formula  space group  case  functional  remark  result  experiment
ordered Sn0.5Ge0.5O2  I4_1md, No. 109  -  DFT-PBEsol  doubtful  static k value 16  -
NaMgBO3  C2/c  -  r²SCAN+rVV10  -  volume per atom 10 Å^3/atom  volume = 10.02 Å³/atom (295 K, diffraction)
CuNi  C2/m, No. 12  -  DFT (LDA)  -  net spin moment 0.1 μ_B/atom  -
ordered Ba0.5Ca0.5SnO3  P4/mmm, No. 123  -  DFT-PBE  -  theoretical direct band gap 1.594 eV  -
NbVO4  P2_1, No. 4  no spin  AM05  doubtful  relative energy vs. FM start 195.1 meV per V atom  -
InLaTe3  P3m1, No. 156  -  PBE+D3(BJ)  doubtful  average ε∞ 12.26; mean long-wavelength refractive index 3.502  -
TaPb2TiO6  Fm-3m, No. 225  -  DFT-r2SCAN  -  volume per atom 13 Å^3/atom  -
MnFe2Pd3Ni6  Pm  +1.5% uniaxial strain along [001]  DFT-PBEsol  -  near-Fermi-level density of states (DOS, window half-width ≈ 0.4 eV) 0.783 states/eV per atom; DOS spin polarization near EF -41.20 %; largest local magnetic moment (spin contribution) 3.448 μ_B; E(ε) − E(0) 1.692 meV/atom; σ (uniaxial, tension positive) 3.024 GPa  -
B2 AgMg  Pm-3m, No. 221  +1.5% biaxial strain in the (111) plane  DFT-r2SCAN  -  near-Fermi-level density of states (DOS, window half-width ≈ 0.2 eV) 0.279 states/eV per atom; Fermi velocity averaged over the Fermi surface 13.31 10⁵ m/s; E(ε) − E(0) 4.323 meV/atom; avg. in-plane stress (+ = tension) 2.481 GPa  -
GaNaSeTe  P6_3mc, No. 186  -  optB88-vdW  -  near-Fermi-level density of states (DOS, window half-width ≈ 0.2 eV) 0.946 states/eV per atom  -
TiNbO4  I-4m2, No. 119  -  DFT-PBE  -  near-Fermi-level density of states (DOS, window half-width ≈ 0.2 eV) 0.585 states/eV per atom; DOS spin polarization near EF 71.75 %; largest local magnetic moment (spin contribution) 0.404 μ_B  -
RuNbB  P-62m, No. 189  on the lattice of NbFeB  DFT (LDA)  -  near-Fermi-level density of states (DOS, window half-width ≈ 0.2 eV) 0.564 states/eV per atom  -